First-principles data

DFT-PBE gives ordered Hf0.2Ti0.8N in R-3m, #166 an average volume per atom of 10.0 Å3/atom.
DFT-r2SCAN predicts that AlTaO4 in Cmmm has an average volume per atom of 10.3 Å3/atom. Experimentally, AlTaO4 (C2/m) has a volume of 11.73 Å³/atom (diffraction).
DFT-PBEsol predicts that Te11Se in C2, #5 (+2% equibiaxial strain in (001)) has an average volume per atom of 31.9 Å3/atom.
DFT-PBE gives hcp Cd (-1% equibiaxial strain in (0001)) an average volume per atom of 22.4 Å3/atom. Experiment gives unstrained Cd (P63/mmc) a volume of 21.59 Å³/atom (diffraction).
PET-OMat-S (machine-learned potential) predicts that CoCuAl2 in Pmc21, #26 has an average volume per atom of 12.7 Å3/atom.
PBE+D3(BJ) predicts that VBr2 in P-3m1, #164 (remark: not the ground state) has an average volume per atom of 24.9 Å3/atom.
vdW-DF-cx gives Ti3InN in Pm-3m, #221 (under uniaxial strain of +0.75% in the [110] direction) an average volume per atom of 14.5 Å3/atom.
DFT-PBEsol predicts that CaMnSn in P4/nmm (remark: not the ground state) has an average volume per atom of 23.8 Å3/atom. As measured, it has a volume of 25.13 Å³/atom (diffraction).
r²SCAN+SOC gives NbWAl6 in P4/mmm, #123 (at 12 GPa) an average volume per atom of 14.3 Å3/atom.
EAM (force field) predicts that AlCu in R-3m, #166 (under uniaxial strain of -1.2% in the [0001] direction) has an average volume per atom of 12.9 Å3/atom. When unstrained AlCu (C2/m) is measured, the volume is 14.03 Å³/atom (diffraction).
PET-OMat-S (machine-learned potential) gives TaSi5C6 in P3m1, #156 an average volume per atom of 11.1 Å3/atom.
DFT-PBE predicts that Fe3SSe2 in P3m1, #156 has an average volume per atom of 20.0 Å3/atom.
DFT-PBEsol predicts that MoCrBi4 in C2 (+2% uniaxial strain along [001]) has an average volume per atom of 25.5 Å3/atom.
DFT-PBEsol predicts that AuCrS2 in R-3m, #166 has an average volume per atom of 18.3 Å3/atom. Experiment gives AuCrS2 (R3m) a volume of 18.78 Å³/atom (diffraction).
PET-OMat-S (machine-learned potential) gives beta-Co (at 5 GPa) an average volume per atom of 10.0 Å3/atom. When Co (Fm-3m) at ambient pressure is measured, the volume is 11.13 Å³/atom (291 K, diffraction).
DFT-PBEsol gives L12 NbRu3 in Pm-3m (at 7.5 GPa) an average volume per atom of 13.9 Å3/atom.